Calculated properties

La2TaNbO8 [C2] (-1.5% biaxial strain in the (100) plane) was studied in HSE06@PBE, where its theoretical E_gap equals 5.7 eV.
Na6ZnSb2 (sodium zinc antimonide) [C2/m] was studied in DFT (PBEsol), where its average distance from the Sb site to its first coordination shell equals 2.642 Å.
Within DFT (PBEsol), LaFeSi (lanthanum iron silicide) [P4/nmm] (-4.5% uniaxial deformation along [001]) is found to have an average Poisson strain of 0.741 %.
Within r2SCAN meta-GGA, Sb2Se2SnTe2 [R-3m] (under biaxial strain of -1.6% in the (0001) plane) is found to have a theoretical E_gap of 0.0 eV.
TiWRuCu intermetallic [P4mm] was studied in PET-OMat-S (machine-learned potential), where its V/N equals 14 Å3/atom.
Experiment gives Mg0.25Zn0.75O (alloy, P63mc) a band gap of 3.83 eV (film, optical absorption). Within PBE0@PBE, ordered Mg0.25Zn0.75O [P3m1] is found to have a theoretical E_gap of 3.7 eV.
Within rev-vdW-DF2, ordered AlP0.5Sb0.5 [P-4m2] (+1.2% uniaxial deformation along [100]) (remark: without LO-TO splitting) is found to have a highest optical phonon frequency at Γ of 372 cm⁻¹.
Y2O3 [R-3] (at 2 GPa) was studied in optB88-vdW (remark: doubtful: it includes the strain energy of another functional's geometry), where its enthalpy difference with respect to the R-3c structure equals 82.37 meV atom⁻¹.
CrMnPGe [Cm] (-3% uniaxial strain along [100], other dimensions held) was studied in LAK (remark: doubtful), where its density of states within about 0.4 eV of the Fermi energy equals 0.421 states/eV per atom and its maximum local spin moment equals 2.533 μ_B.
When Ta2O5 (Pmmm) is measured, the volume is 12.73 Å³/atom (diffraction). Within WC, tantalum pentoxide [Pmmn] is found to have a V/N of 14 Å3/atom.
Within HSE06 hybrid DFT, ordered Ga0.875Al0.125N [Cm] is found to have a theoretical E_gap of 3.5 eV.
CNTiW [Cm] (lattice fixed to that of TiNbCN) was studied in DFT (PBE), where its theoretical E_gap equals 0.0 eV.
ordered AgCl0.25I0.75 [P3m1] (+2% strain along [11-20], no Poisson relaxation) was studied in PBE+D3(BJ), where its hole effective mass (harmonic mean over directions) equals 0.659 mₑ, its energy relative to the unstrained structure equals 1.035 meV atom⁻¹ and its uniaxial tensile stress (negative in compression) equals 0.606 GPa.
Within MACE-MPA-0 (machine-learned potential), MnFePtPd intermetallic [P4mm] (remark: not the ground state) is found to have a lowest q = 0 optical phonon frequency ν_opt (minus sign if imaginary) of 106.0 cm⁻¹.
ordered Zn0.5Cd0.5Sc2O4 [F-43m] was studied in DFT (PBEsol), where its ΔEf equals -3.0 eV/atom.
In experiments on unstrained GaAs (F-43m), the shear modulus is 46.6 GPa, the Young's modulus is 118 GPa and the Poisson's ratio is 0.24. GaAs [Pa-3] (on the lattice of InAs) was studied in PET-OMat-S+D3(BJ) (machine-learned potential), where its GH equals 28.48 GPa, its isotropic Young's modulus in the Voigt–Reuss–Hill (VRH) scheme equals 57.91 GPa, its c11 equals 60.82 GPa, its c12 equals -0.46 GPa, its c44 equals 27.13 GPa and its ν_VRH equals 0.017.